Calculated properties

Crystal & Space group & Case & Theory & Remark & Result & experiment \\
\hline
K2CdP2O7 & C2/c & - & DSH & - & theoretical widest gap near the Fermi level 8.254 eV; theoretical gap between filled and empty levels 8.254 eV & - \\
MgGa$_{2}$Se$_{2}$Te$_{2}$ & C2 & Li replacing Mg, sublattice concentration 1/5 & DD-r2SCANH & - & theoretical widest gap near the Fermi level 2.050 eV; net spin moment of the cell 1 μB; largest spin moment on one atom 0.120 μB & - \\
CsNa$_{2}$P & Pmmn & - & r2SCAN & - & theoretical widest gap near the Fermi level 0.743 eV; theoretical gap between filled and empty levels 0.743 eV & - \\
hexagonal Ga$_{2}$S$_{3}$ & P6$_{1}$ & - & TASK & - & theoretical widest gap near the Fermi level 3.189 eV; theoretical gap between filled and empty levels 3.189 eV & Ga2S3 (Cc): band gap = 3.4 eV \\
Te$_{2}$As$_{2}$Se & - & atomically thin sheet & WC & - & theoretical widest gap near the Fermi level 0.721 eV; theoretical gap between filled and empty levels 0.721 eV & - \\
24R-SiC & - & - & HSE12s & - & theoretical widest gap near the Fermi level 2.641 eV; theoretical gap between filled and empty levels 2.641 eV & band gap = 2.73 eV (24R, indirect, exciton energy gap, free-exciton binding energy not added, low temperature, optical absorption and luminescence) \\
Ca$_{2}$BiSbO$_{6}$ & R3 & Pb replacing Bi, sublattice concentration 1/4 & r2SCAN+rVV10 & - & theoretical widest gap near the Fermi level 2.020 eV; theoretical gap between filled and empty levels 0.317 eV & - \\
LiZrNiIn & F$\bar{4}$3m & Pd replacing Ni, sublattice concentration 1/8 & PBEsol & - & theoretical widest gap near the Fermi level 0.633 eV; theoretical gap between filled and empty levels 0.633 eV & - \\
GaAl3P2Sb2 & Cm & Ge substituting for Sb (site 2 of 2), 1 in 12 & HSE06 & - & theoretical widest gap near the Fermi level 1.020 eV; theoretical gap between filled and empty levels 0.000 eV & - \\
Al8PAs5Sb2 & Pm & neutral As-on-Al antisite (site 2 of 8), 48-atom cell & HSE06 & - & theoretical widest gap near the Fermi level 0.848 eV; theoretical gap between filled and empty levels 0.848 eV & - \\
CaTiO3 & Imma & As substituting for O (4-fold site), 1 in 24 & PBEsol & doubtful & theoretical widest gap near the Fermi level 0.857 eV & undoped CaTiO3 (perovskite): band gap = 3.5 eV (approximate value) \\
Tl$_{2}$CN$_{2}$ & P$\bar{1}$ & neutral Tl vacancy defect (site 2 of 3), 30-atom supercell & r2SCAN+SOC & - & theoretical widest gap near the Fermi level 1.944 eV; theoretical gap between filled and empty levels 0.000 eV & - \\
MgPb$_{2}$SSe$_{2}$ & Imm2 & - & optPBE-vdW & - & theoretical widest gap near the Fermi level 0.645 eV; theoretical gap between filled and empty levels 0.645 eV & - \\
NiSO4 & Cmcm & neutral Ni interstitial, 36-atom cell & HSE06 & not the ground state; doubtful: the run may have ended in a false, metastable or unconverged electronic or spin state & theoretical widest gap near the Fermi level 1.244 eV; theoretical gap between filled and empty levels 0.000 eV; largest spin moment on one atom 1.714 μB & - \\
Pb$_{4}$Cd$_{3}$S$_{7}$ & Cm & neutral H interstitial defect, 42-atom supercell & HSE06 & doubtful: the k-mesh, or the interpolation on it, may be too coarse & theoretical widest gap near the Fermi level 1.151 eV & - \\
Cu3PSe4 & Pmn21 & Ti substituting for P, 1 in 4 & HSE06 & - & theoretical widest gap near the Fermi level 1.359 eV & undoped Cu3PSe4 (Pmn21): band gap = 1.35 eV (optical band gap) \\
double perovskite Ba$_{2}$InTaO$_{6}$ & - & Ca replacing Ba, doped with 12.5% calcium & HSE06 & - & theoretical widest gap near the Fermi level 5.841 eV; theoretical gap between filled and empty levels 5.841 eV & - \\
weberite-type MgAg$_{2}$InF$_{7}$ & - & Ti replacing In, sublattice concentration 1/4 & HSE06 & - & theoretical widest gap near the Fermi level 2.543 eV; theoretical gap between filled and empty levels 0.922 eV; net spin moment of the cell 1 μB; largest spin moment on one atom 0.772 μB & - \\
Fr2NaRhF6 & Fm-3m & Cl substituting for F, 1 in 18 & r2SCAN & - & theoretical widest gap near the Fermi level 2.266 eV; theoretical gap between filled and empty levels 2.266 eV & - \\
NaSeAsS & Cc & - & PBEsol & - & theoretical widest gap near the Fermi level 0.850 eV; theoretical gap between filled and empty levels 0.850 eV & - \\
ordered In$_{0.25}$Ga$_{0.75}$Se & Imm2 & Cl replacing Se (site 3 of 4), sublattice concentration 1/16 & HSE06+D3(BJ) & - & theoretical widest gap near the Fermi level 0.780 eV; theoretical gap between filled and empty levels 0.000 eV & - \\
CdMg4ZnO6 & Cm & - & PBEsol & - & theoretical widest gap near the Fermi level 1.834 eV; theoretical gap between filled and empty levels 1.834 eV & - \\
Pb$_{6}$S$_{5}$Se & Pmmm & Sb replacing S (site 3 of 3), sublattice concentration 1/10 & HSE06 & - & theoretical widest gap near the Fermi level 0.258 eV; theoretical gap between filled and empty levels 0.000 eV & - \\
Ga$_{6}$AlP$_{3}$As$_{4}$ & Cm & - & HSE06 & - & theoretical widest gap near the Fermi level 1.809 eV; theoretical gap between filled and empty levels 1.809 eV & - \\